Calculated properties

formula & symmetry & functional & volume per atom [Å3/atom] & lab value \\
\hline
Na$_{2}$O & #225 & r2SCAN & 13.8 & volume 14.25 Å³/atom (diffraction) \\
GaSi3P & Pmn21 & r2SCAN & 20.2 & - \\
LiSCN & #12 & r2SCAN+rVV10 & 16.0 & - \\
LiSrWN$_{3}$ & #33 & r2SCAN & 16.1 & - \\
NiTe & R-3m & r2SCAN+rVV10 & 21.0 & NiTe (P63/mmc): volume 18.15 Å³/atom (diffraction) \\
Li2MgZn & F-43m & r2SCAN & 17.2 & - \\
Li$_{2}$B$_{2}$O$_{5}$ & #5 & r2SCAN+rVV10 & 7.7 & - \\
K$_{2}$Na$_{2}$ZnP$_{2}$ & #166 & r2SCAN+rVV10 & 29.2 & - \\
ordered NaBeAs$_{0.5}$P$_{0.5}$ & #187 & r2SCAN & 17.9 & - \\
Ca$_{3}$Cu$_{2}$N$_{3}$ & #139 & PBE & 15.6 & - \\
AgIF$_{4}$ & #140 & r2SCAN+D4 & 16.3 & - \\
ThAuSn & #186 & r2SCAN & 25.2 & - \\